DFT results

1. Sb2STe2 (R3m): PBE+D3 theoretical band gap 0.44 eV
2. Fe2Co2PdNi3 intermetallic (Pmm2): MACE-MPA-0 (machine-learned potential) E_f -0.03 eV per atom
3. niobium tantalum silicide NbTaSi2 (P4/mmm): LDA theoretical band gap 0.00 eV
4. tantalum niobium oxide TaNbO5 (P2/m), (001) biaxial strain, ε = +1.5%: PBE (remark: doubtful) harmonic mean of the directional hole effective masses 5.896 m_e
5. Pd5Ge2Si3 (C2/m): r2SCAN+SOC (remark: doubtful: the average over energy may be far from the value at the Fermi level itself, and can even change the other way) density of electronic states g(E) within roughly 0.2 eV on either side of the Fermi level 0.306 states/eV per atom
6. lead monoxide (PbO), ultrathin sheet, in-plane ε_xx = ε_yy = +0.5%: HSE06@PBE theoretical band gap 3.76 eV
7. hafnium zirconium titanium oxide Hf2ZrTiO8 (C222), (001) biaxial strain, ε = +3.6%: r2SCAN+D3(BJ) (remark: doubtful) harmonic mean of the directional hole effective masses 2.001 m_e
8. Na2LiCo3O6 (C2/m), -1.5% biaxial strain in the (001) plane: PET-OMat-S (machine-learned potential) strain energy E_s 3.163 meV per atom, ⟨σ_∥⟩ (tension positive) -3.733 GPa
9. AlB3N4 (Pm), +5.4% shear strain between [100] and [010]: GFN1-xTB (tight binding) (remark: doubtful) harmonic mean of the directional hole effective masses 1.306 m_e
10. GaIn5Se5S (P3m1): PBE+D3(BJ) cell parameter a 3.973 Å, unit-cell edge length c 24.57 Å, calculated density 5.293 g/cc, average nearest-neighbor distance 2.613 Å, shortest bond length from Se to its first coordination sphere 2.540 Å, first-shell Se bond distance (max.) 2.648 Å
11. Ba2PbSn3O9 (P4/mmm), +2.4% shear strain between [100] and [001]: PET-MAD-S 1.6 (machine-learned potential) strain energy E_s 2.354 meV per atom, stress in shear 2.243 GPa
12. L12 ScPd3 (Pm-3m): PBE cell volume per atom 16.1 A^3/atom [experimental value: volume = 15.63 Å³/atom (diffraction)]